At the PBE level, zinc-blende GaP (F-43m) (at the lattice parameters of AlP) (remark: without LO-TO splitting) shows a highest-frequency Γ mode without LO–TO splitting of 344 cm-1. Experiment gives unstrained GaP (F-43m) a highest zone-centre phonon of 364.8 cm⁻¹ (far-infrared ellipsometry).
At the MACE-MPA-0 (machine-learned potential) level, Sr2HfSnO6 (I4/m) (remark: without LO-TO splitting) shows a highest-frequency Γ mode without LO–TO splitting of 744 cm-1.
According to PET-OMAD-S (machine-learned potential), As2Se5 (Fdd2) (remark: without LO-TO splitting) has a highest-frequency Γ mode without LO–TO splitting of 282 cm-1.
According to PET-OMat-S (machine-learned potential), Zr2TaCo3 (Cm) (remark: without LO-TO splitting) has a highest-frequency Γ mode without LO–TO splitting of 285 cm-1.
According to PBE+D3, SnSSe (P2/m) (+1% strain applied along the [001] axis) (remark: without LO-TO splitting) has a highest-frequency Γ mode without LO–TO splitting of 295 cm-1.
According to LDA, ordered Ga0.2Al0.8As (Imm2) (+1% strain applied along the [001] axis) (remark: without LO-TO splitting) has a highest-frequency Γ mode without LO–TO splitting of 366 cm-1.
At the rVV10 level, BP (Fmm2) (remark: without LO-TO splitting) shows a highest-frequency Γ mode without LO–TO splitting of 951 cm-1. When BP (zinc blende, F-43m) is measured, the highest zone-centre phonon is 794 cm⁻¹ (300 K, Raman scattering).
According to SevenNet-l3i5 (machine-learned potential), PdIr3GeSi3 (Pm) (remark: without LO-TO splitting) has a highest-frequency Γ mode without LO–TO splitting of 396 cm-1.